Calculated properties

Ti<sub>5</sub>IrGa<sub>2</sub> (I4/mmm) was studied in DFT (PBEsol), where its average volume per atom equals 15.1 Å^3/atom.

Within revTPSS, ScZr<sub>4</sub>TiGe<sub>4</sub> (P4/m) (remark: doubtful: it includes the strain energy of another functional's geometry) is found to have a ΔH<sub>f</sub> of -0.92 eV atom⁻¹.

Sr<sub>2</sub>AuAsO<sub>6</sub> (C2/m) was studied in hybrid DFT (HSE06), where its average volume per atom equals 13.2 Å^3/atom.

NaUO<sub>4</sub> (R-3m) (biaxially strained by +2.4% in the (0001) plane) was studied in HSE12s, where its calculated electronic band gap equals 0.00 eV.

Within DFT (PBEsol), Nb2PtAl3 (P63/mmc) is found to have a calculated electronic band gap of 0.00 eV.

Tl<sub>2</sub>LiAlH<sub>6</sub> (Fm-3m) was studied in DFT (PBEsol), where its elastic stiffness constant C<sub>44</sub> equals 26.09 GPa, its median energy of optical transitions equals 4.516 eV, its Poisson's ratio (Voigt–Reuss–Hill average) equals 0.289, its longitudinal wave velocity of the polycrystalline aggregate equals 3.175 km s⁻¹, its aggregate shear-wave velocity V<sub>S</sub> equals 1.730 km s⁻¹ and its Debye temperature from elastic wave velocities equals 252.8 K.

Co<sub>2</sub>Ga<sub>3</sub> (P-3m1) (uniaxial strain ∥ [0001]: +1%) was studied in DFT (r2SCAN), where its N(E) within ~0.2 eV of E<sub>F</sub> equals 0.808 states/eV per atom, its strain energy E<sub>s</sub> equals 1.070 meV atom⁻¹ and its uniaxial normal stress (compression negative) equals 2.805 GPa.

Within rev-vdW-DF2, K2PtF6 (P-3m1) is found to have an average volume per atom of 15.0 Å^3/atom. Experimentally, it has a volume of 14.81 Å³/atom (diffraction).

Within DFT (PBEsol), ZrAl3-type Pd<sub>3</sub>In (biaxially strained by -0.5% in the (001) plane) is found to have an average volume per atom of 15.6 Å^3/atom.

ScAg5As (P4/mmm) (-1% biaxial strain in the (001) plane) was studied in DFT (r2SCAN), where its average volume per atom equals 19.2 Å^3/atom.

Sr5Pd (P4/mmm) was studied in DFT (r2SCAN), where its N(E) within ~0.2 eV of E<sub>F</sub> equals 0.881 states/eV per atom.

AgTlO<sub>2</sub> (R-3m) (biaxially strained by +3.6% in the (11-20) plane) was studied in SevenNet-l3i5 (machine-learned potential), where its average volume per atom equals 17.7 Å^3/atom.